Simulation summary

Within HSE06, Fe2Ir2Rh2Pt3 (Cm) (remark: not the ground state) is found to have a computed bandgap energy of 0.00 eV.
Within PBEsol+D3, Ca2LuO6Sb (R-3, No. 148) is found to have a computed bandgap energy of 3.59 eV.
A (1 0 0)-oriented surface of indium aluminum nitride (In4AlN5) (I-4m2, No. 119) (thickness t = 5.1 Å) was studied in HSE12 (remark: doubtful: the cells may differ in a second way, such as a distortion that only some of them made, so their differences needn't come from the stated change), where its computed bandgap energy equals 1.56 eV.
Within HSE12, the Al2AsSb(11-20) surface (P3m1, No. 156) (thickness t = 10.4 Å) is found to have a computed bandgap energy of 1.88 eV.
CaLa2Ni4Ga2 intermetallic (C2/m, No. 12) was studied in HSE06, where its computed bandgap energy equals 0.00 eV.
Within HSE06, a (0 1 0)-oriented surface of lapieite (CuNiS3Sb) (thickness t = 7.4 Å) is found to have a computed bandgap energy of 1.05 eV.
Within HSE06, AuO2Sb (R-3m, No. 166) is found to have a computed bandgap energy of 0.82 eV.
The (10-10) surface of Ca2Ag (P-62m) (14.1 Å film) was studied in GAM, where its computed bandgap energy equals 0.00 eV.
manganese(II) antimonate (P-31m, No. 162) was studied in HSE12s, where its computed bandgap energy equals 3.06 eV. In experiments on MnSb2O6 (P321), the band gap is 1.78 eV (nanostructure, photoacoustic spectroscopy).
A (0 0 1)-oriented surface of YIr4Ga6 intermetallic (I-42m, No. 121) (thickness t = 13.8 Å) was studied in HSE06, where its computed bandgap energy equals 0.00 eV.
Within PBEsol, a (0 1 0)-oriented surface of iron chromium selenide (FeCr2Se4) (C2/m, No. 12) (thickness t = 9.0 Å) is found to have a computed bandgap energy of 0.00 eV.
A (11-20)-oriented surface of chromium tantalum niobium carbide (Cr2TaNbC4) (R-3m, No. 166) (thickness t = 7.7 Å) was studied in HISS, where its computed bandgap energy equals 0.00 eV.